Simulation summary

CdHgZn2S4 in Cm, monoclinic, under 2 GPa pressure / DFT (r2SCAN) / mean atomic volume: 21.8 A^3/atom
Hf4AsC2S in P-6m2, hexagonal / optB88-vdW / mean atomic volume: 15.4 A^3/atom
SnSbSe3 in R-3 / PBEsol+D3(BJ) / mean atomic volume: 25.7 A^3/atom
Co9CuPd2 in Immm, orthorhombic / DFT (PBEsol) / mean atomic volume: 11.3 A^3/atom
TaNbGe2Si2 in C2/m / hybrid DFT (HSE06) / mean atomic volume: 15.3 A^3/atom
WC in Fm-3m / DFT (PBEsol) / mean atomic volume: 10.3 A^3/atom [experiment: WC (P-6m2): volume 10.38 Å³/atom (300 K, diffraction)]
WAuSe4 in P2/m, monoclinic / DFT (PBEsol) / mean atomic volume: 22.5 A^3/atom
CaPdCuZn in R3m, rhombohedral / SOGGA / mean atomic volume: 18.9 A^3/atom
SrZrPd2 in P4/mmm, tetragonal, (001) plane strained biaxially by -0.5% / hybrid DFT (HSE06) / mean atomic volume: 22.0 A^3/atom
WTi2C3 in Cm, monoclinic / HSE12 / mean atomic volume: 10.5 A^3/atom
Sn3NbGa2N2 in P3m1, trigonal / SevenNet-0 (machine-learned potential) / mean atomic volume: 19.6 A^3/atom
Sc3HfZr2P6 in C2/m, monoclinic / DFT (r2SCAN) / mean atomic volume: 18.5 A^3/atom